DFT results

Calculations on CeNi2GeP in I4mm with r2SCAN yield a largest atomic moment of 0.65 μB, a magnetisation of 0.00 T, a size of the spin polarisation at Fermi level of 0.0 % and a lead of parallel spins over the best other order of -26 meV per magnetic atom.
With PBE, we obtain for CuCrSnS4 in Imma a largest atomic moment of 2.60 μB, a magnetisation of 0.00 T and a lead of parallel spins over the best other order of -37 meV per magnetic atom.
Calculations on U2Hf6N7 in Fm-3m with r2SCAN yield a largest atomic moment of 0.60 μB, a magnetisation of 0.00 T, a size of the spin polarisation at Fermi level of 0.0 % and a lead of parallel spins over the best other order of -11 meV per magnetic atom.
With r2SCAN, we obtain for MnNi2Pt in I4/mmm a largest atomic moment of 3.75 μB, a magnetisation of 1.29 T, a size of the spin polarisation at Fermi level of 53 % and a lead of parallel spins over the best other order of 32.8 meV per magnetic atom.
Calculations on Na3MnCrS5 in C2/m with PBE yield a largest atomic moment of 2.83 μB and a lead of parallel spins over the best other order of -3 meV per magnetic atom.
With r²SCAN+rVV10, we obtain for BaRuO3 in Cmcm a largest atomic moment of 0.98 μB, a magnetisation of 0.00 T and a lead of parallel spins over the best other order of -161 meV per magnetic atom. As measured, BaRuO3 (3C cubic perovskite, Pm-3m) has a saturation moment per atom of 0.16 μB.
With r2SCAN, we obtain for Lu3Y12Ni2 in I4/mmm a largest atomic moment of 0.53 μB, a magnetisation of 0.01 T, a size of the spin polarisation at Fermi level of 6 % and a lead of parallel spins over the best other order of -75 meV per magnetic atom.
With r²SCAN+U, we obtain for Li4Ni3F12 in P-1 a largest atomic moment of 1.71 μB, a magnetisation of 0.00 T and a lead of parallel spins over the best other order of -6 meV per magnetic atom.
Calculations on ZrFe5 in F-43m with r2SCAN yield a largest atomic moment of 3.13 μB, a magnetisation of 1.68 T, a size of the spin polarisation at Fermi level of 34 % and a lead of parallel spins over the best other order of 182 meV per magnetic atom.
Calculations on 2H-AgFeO2 with r²SCAN+U yield a largest atomic moment of 4.02 μB.
Calculations on KNiS2 in I-42d with r2SCAN yield a largest atomic moment of 1.03 μB, a magnetisation of 0.00 T, a size of the spin polarisation at Fermi level of 0.0 % and a lead of parallel spins over the best other order of -8.1 meV per magnetic atom.
Calculations on LiFe6Zn2Ge4 in P6/mmm with r2SCAN (remark: the magnetic order is undecided) yield a largest atomic moment of 2.46 μB, a magnetisation of 0.00 T, a size of the spin polarisation at Fermi level of 0.0 % and a lead of parallel spins over the best other order of -2.9 meV per magnetic atom.
With r2SCAN, we obtain for Mn4Ni3Cu3Ge2 in P-6m2 a largest atomic moment of 4.00 μB, a magnetisation of 0.00 T, a size of the spin polarisation at Fermi level of 0.0 % and a lead of parallel spins over the best other order of -78 meV per magnetic atom.
With r²SCAN+U+rVV10, we obtain for K4Fe3Cl12 in I4/mmm a largest atomic moment of 3.96 μB, a magnetisation of 0.00 T and a lead of parallel spins over the best other order of -164 meV per magnetic atom.
Calculations on Ni3Os2Ir4 in P4/mmm with r2SCAN yield a largest atomic moment of 0.42 μB, a magnetisation of 0.13 T, a size of the spin polarisation at Fermi level of 2 % and a lead of parallel spins over the best other order of 5 meV per magnetic atom.
Calculations on Mn4Ni3As4 in P-43m with r2SCAN yield a largest atomic moment of 3.91 μB, a magnetisation of 1.11 T, a size of the spin polarisation at Fermi level of 68 % and a lead of parallel spins over the best other order of 55 meV per magnetic atom.